Computed values

Within DFT (PBE), PtNiGeSi (space group P2₁/m, no. 11) is found to have a minimum atomic pair distance r_min of 2.366 Å.
Within DFT (r2SCAN), the (001) surface of tetragonal BaO2 (space group I4/mmm) (16.9 Å film) is found to have an electron affinity of 1.83 eV.
rocksalt hafnium mononitride (space group Fm3̄m, no. 225) was studied in DFT (r2SCAN), where its cell length a equals 4.511 Å, its ρ equals 13.93 g/cm³, its average nearest-neighbor distance equals 2.256 Å and its minimum atomic pair distance r_min equals 2.256 Å. Measurements on it find a = 4.52 Å (fcc) and a density of 14 g/cm³ (theoretical density).
L10 NiFe (space group P4/mmm, no. 123) was studied in DFT (PBE), where its total magnetic moment per atom equals 1.64 μ_B/atom. Experimentally, NiFe (alloy, Fm-3m) has a saturation moment per atom of 1.64 μB (magnetic induction).
A sheet of SnCuO2 (space group P4mm) (1 layer) was studied in PBE+D3(BJ) (remark: doubtful), where its density of states within about 0.2 eV of the Fermi energy equals 0.249 states/eV per atom.
Within DFT (PBE), an ultrathin sheet of Sb₂SeS₂ is found to have a ΔE_mix vs. isostructural 2D Sb₂Se₃ and 2D Sb₂S₃ of 17.76 meV/atom.
Within SevenNet-0 (machine-learned potential), Sc₂TiSiO₇(010) (space group Cm, no. 8) (4.3 Å film) is found to have a surface energy σ of 1.33 J/m2.
Within DFT (PBEsol), Fe substituting for Ni in NiZnSb (space group F-43m) (1 in 8) is found to have a density of states within about 0.4 eV of the Fermi energy of 0.447 states/eV per atom, a spin polarization near EF of -14.37 %, a net spin magnetic moment per cell of 1.692 Bohr magnetons and a largest atomic spin magnetic moment of 1.549 Bohr magnetons.
Within DFT (PBE), CaCuAlSb₂ (space group P3m1, no. 156) is found to have a density of states within about 0.2 eV of the Fermi energy of 0.099 states/eV per atom.
InGaN₂ (space group P4/mmm, no. 123) was studied in GFN1-xTB (tight binding), where its mixing energy relative to GaN and InN in the Fm3̄m structure equals -58.05 meV/atom.
WMoSeTe₃ (space group P3m1, no. 156) was studied in HSE06@PBE, where its computed band gap equals 1.06 eV.
Within WC, the (001) surface of Ta2C (space group Pbcn) (5.4 Å film) is found to have a density of states within about 0.2 eV of the Fermi energy of 0.837 states/eV per atom.
Within SCAN, a neutral Li-on-Y antisite defect in monoclinic LiYO₂ (32-atom cell) is found to have a net spin magnetic moment per cell of 1.999 Bohr magnetons and a largest atomic spin magnetic moment of 0.381 Bohr magnetons.
A Si-on-Al substitution (site 1 of 2) in C14 zirconium dialuminide (space group P6₃/mmc, no. 194) (1 in 24) was studied in MACE-MPA-0 (machine-learned potential), where its substitution energy equals 0.17 eV.
A Sn-on-Zr substitution in Hf₃ZrN₄ (space group Pm3̄m, no. 221) (1 in 4) was studied in DFT (PBE), where its substitution energy equals 6.19 eV.
Within DFT (r2SCAN), a neutral Hf vacancy in hafnium titanate (space group I4̄m2, no. 119) (30-atom cell) is found to have a mean radial shift ⟨Δr⟩ of the defect's first neighbours (negative if inward) of 0.173 Å and a displacement d_max of the most displaced host atom of 0.433 Å.